## GaInO3 in R-3
PBEsol results
mean atomic volume: 11 Å³ per atom
experimental value: GaInO3 (P63/mmc): volume = 11.42 Å³/atom (diffraction)

## Sn2PtS4Se2 in P3m1
PBE+D3(BJ) results
mean atomic volume: 22 Å³ per atom

## O2PbSeZr in P4/mmm, at p = 6 GPa
PBE results
mean atomic volume: 18 Å³ per atom

## ordered Zr0.25Ti0.75O2 in C2/m, under biaxial strain of +2% in the (001) plane, other dimensions fixed
LDA results
strain-induced change in total energy: 14.21 meV per atom
average in-plane normal stress (+ tensile, − compressive): 10.50 GPa

## AsK3Li3P in R3m, under biaxial strain of -0.8% in the (0001) plane
PBEsol results
mean atomic volume: 27 Å³ per atom

## Al2As2InSb in Imm2, uniaxial ε_[001] = -3%, ε_⊥ = 0
r2SCAN results
mean nearest-neighbour distance: 2.519 angstrom
distance from indium to the closest atom in its first coordination shell: 2.612 angstrom
longest In–neighbour distance in the first coordination sphere: 2.741 angstrom

## NbSiC2 in P3m1, P3m1 order with 38% unlike pairs
WC results
density of states within about 0.4 eV of the Fermi energy: 0.399 states/eV per atom

## O2Zr in P42/nmc
r2SCAN results
total energy relative to the CaF₂-type structure: -29.52 meV per atom